DFT-HSE06 predicts that Tl2Hg2ZnS4 (C2/c) has a theoretical band gap of 2.42 eV. r2SCAN+rVV10 gives orthorhombic AlKHF<sub>3</sub> (Cmmm, #65) a theoretical band gap of 7.21 eV. DFT-HSE06 predicts that rhombohedral Sc<sub>14</sub>LiNa<sub>6</sub>As<sub>7</sub>S<sub>14</sub> (R3, #146) has a theoretical band gap of 0.79 eV. DD-RSH-CAM with spin-orbit coupling predicts that rhombohedral Mg<sub>4</sub>Si<sub>3</sub>As<sub>6</sub>Te (R3, #146) has a theoretical band gap of 2.34 eV. DD-RSH-CAM with spin-orbit coupling gives orthorhombic SrB<sub>4</sub>S<sub>7</sub> (Pmn2<sub>1</sub>, #31) a theoretical band gap of 4.26 eV. DFT-HSE06 gives trigonal W<sub>2</sub>LuCsO<sub>8</sub> (P-3m1, #164) a theoretical band gap of 6.25 eV. DFT-HSE06 gives orthorhombic SnMgN<sub>2</sub> (Pbam, #55) a theoretical band gap of 2.13 eV. Measurements on SnMgN2 (alloy, Fm-3m) find a band gap of 2.3 eV. DFT-HSE06 gives tetragonal AlNaK<sub>2</sub>H<sub>2</sub>F<sub>4</sub> (I4/mmm, #139) a theoretical band gap of 7.41 eV.